Calculated properties

1. monoclinic TaNClF [C2/m, no. 12]: r2SCAN+rVV10 ρ_calc 5.39 g cm⁻³, atomisation energy per atom 5.87 eV per atom
2. LiTcP [P4/nmm]: r²SCAN ρ_calc 4.88 g cm⁻³, energy above the convex hull of competing phases 51 meV per atom, atomisation energy per atom 4.36 eV per atom, DOS(E_F) 0.44 per eV per atom
3. triclinic Ti₁₆N₁₇ [P1̄, no. 2]: r2SCAN+rVV10 G 199 GPa, elastic modulus 484 GPa
4. orthorhombic WB₂ [Pmmn, no. 59]: r²SCAN net magnetic moment μ 0.0 μ_B/atom
5. chalcopyrite-type CuInTe₂: HSE06+D3 calculated smallest direct gap 1.21 eV, calculated fundamental gap including spin–orbit effects 0.96 eV, ρ_calc 6.21 g cm⁻³, energy above the convex hull of competing phases -36 meV per atom; vs measured: band gap 0.95 eV, band gap 0.95 eV (chalcopyrite, 298 K), density 6.02 g/cm³ (298 K)
6. rhombohedral PbHgS₂ [R3̄m, no. 166]: r2SCAN+rVV10 ρ_calc 8.42 g cm⁻³, energy above the convex hull of competing phases 85 meV per atom, atomisation energy per atom 2.87 eV per atom
7. Zr3AlSi5 [Cmcm], (110) surface: r²SCAN surface energy 1.8 J m⁻²
8. MoB [Pnma]: r²SCAN atomic volume 10 Å3/atom; vs measured: MoB (I41/amd): volume 10.23 Å³/atom (diffraction)
9. cubic BaThPt₄(100) surface [F4̄3m, no. 216]: r²SCAN electron work function 2.5 eV
10. cubic Na₃LiF₄ [Pm3̄m, no. 221]: r²SCAN net magnetic moment μ 0.0 μ_B/atom
11. monoclinic Mg₁₂Ni₂₃VO₃₆ [Cm, no. 8]: r2SCAN+U energy above the convex hull of competing phases 20 meV per atom
12. hexagonal Zr₂AsSe [P6₃/mmc, no. 194]: r²SCAN ρ_calc 6.73 g cm⁻³, energy above the convex hull of competing phases 72 meV per atom, atomisation energy per atom 5.56 eV per atom, DOS(E_F) 0.40 per eV per atom
13. monoclinic Mo₃Co₂Au₃ [P2/m, no. 10]: r²SCAN maximum local magnetic moment 1.61 Bohr magnetons, net magnetization 0.00 T, absolute value of the spin polarization at E_F 0.00 %, lowest energy among non-FM spin configurations, referenced to FM -76 meV per magnetic atom
14. rhombohedral HgGeF₆ [R3̄, no. 148]: an optimally tuned hybrid with spin-orbit coupling calculated E_gap 7.4 eV
15. cubic Sr₅₃Sn₂₇ [F4̄3m, no. 216]: r²SCAN G 15 GPa, elastic modulus 38 GPa
16. tetragonal Cr₃AsN [I4/mcm, no. 140]: r²SCAN calculated E_gap 0.0 eV
17. tetragonal Mg₄SbTe₂Br [I4̄2m, no. 121]: HSE06 calculated E_gap 2.3 eV
18. tetragonal Sc₂TaW₅Re [I4mm, no. 107]: r²SCAN incompressibility 166 GPa
19. orthorhombic Mg₃CdV₄F₁₆ [Immm, no. 71]: r2SCAN+U net magnetic moment μ 0.0 μ_B/atom
20. RuO2 [P42/mnm]: r²SCAN equilibrium crystal shape (ECS) elongation 1.19, flatness of the equilibrium crystal shape 1, surface area fraction of the dominant form on the equilibrium crystal shape 55 %, area-weighted mean surface energy from the Wulff construction 1.41 J m⁻², formation energy at a particle size of 5 nm -1.069 eV per atom, ECS sphericity 0.89
21. orthorhombic CeNi₃(012) surface [Pmma, no. 51], non-spin-polarized: r2SCAN+rVV10 electron work function 3.8 eV
22. orthorhombic MgZn₂O₃(100) surface [Cmc2₁, no. 36]: r²SCAN adsorption energy of the undissociated H₂ molecule with the r²SCAN meta-GGA -0.13 eV
23. KTi12Ga3C6O6 [P-62m]: r²SCAN incompressibility 99 GPa
24. orthorhombic RaLaY₄O₈ [Pmn2₁, no. 31]: r²SCAN G 64 GPa, elastic modulus 165 GPa